LuBiAl2O6 [P4/mmm] by SevenNet-0 (machine-learned potential) -> compression modulus 211 GPa
B2 MgY [Pm-3m], started as CsCl type by r²SCAN -> compression modulus 44 GPa [measured: bulk modulus 42 GPa (Voigt average from measured stiffnesses)]
In2AlP2As [P3m1] by LDA -> compression modulus 71 GPa
AlN [Fm-3m] by LDA -> compression modulus 267 GPa [measured: bulk modulus 304 GPa (shock compression equation of state)]
RuRhGa2 [Fm-3m] by GGA-PBEsol -> compression modulus 223 GPa
LiSrP [P-62m] by PET-OMat-S (machine-learned potential) -> compression modulus 43 GPa
Ag3Sb [Pm-3m] by GGA-PBEsol -> compression modulus 102 GPa
Ta3Ge [Pm-3n], on the lattice of Ta3Sn by PET-OMAD-S (machine-learned potential) -> compression modulus 138 GPa
In3AlBi4 [P3m1] by RPBE -> compression modulus 29 GPa
WCoGe [P3112] by MACE-MPA-0 (machine-learned potential) -> compression modulus 239 GPa
K2TaBiO6 [P4/mmm] by GGA-PBE -> compression modulus 113 GPa
NaNi2 [Fd-3m] by r²SCAN (remark: doubtful) -> compression modulus 82 GPa
Al6PAs2Sb3 [P3m1] by r²SCAN -> compression modulus 65 GPa
Th2FeN3 [Immm] by MACE-MPA-0 (machine-learned potential) -> compression modulus 181 GPa
SnZnSe2 [R-3m] by GGA-PBEsol -> compression modulus 66 GPa
body-centered cubic Sr by optB88-vdW -> compression modulus 12 GPa [measured: Sr (Fm-3m): bulk modulus 12 GPa]
Hf2SiC [P4/mmm] by r²SCAN -> compression modulus 161 GPa
TiAlN2 [R3m] by PET-MAD-S 1.6 (machine-learned potential) -> compression modulus 195 GPa
BeZnTe2 [P3m1] by GGA-PBEsol -> compression modulus 54 GPa
InCuSc2O4 [P-6m2] by r²SCAN -> compression modulus 138 GPa
YPtSn2 [P4/mmm] by MACE-MPA-0 (machine-learned potential) -> compression modulus 87 GPa
ordered Mg0.75Zn0.25O [P4/mmm] by GGA-PBEsol -> compression modulus 167 GPa
Pd3Fe [Pm-3m], on the lattice of Ni3Fe by EAM (force field) -> compression modulus 501 GPa [measured: Pd3Fe (atomically ordered cubic (Cu3Au type), Pm-3m): bulk modulus 188 GPa (single crystal, high-pressure single-crystal neutron diffraction)]
ordered GaP0.5Sb0.5 [P-4m2] by GGA-PBEsol -> compression modulus 65 GPa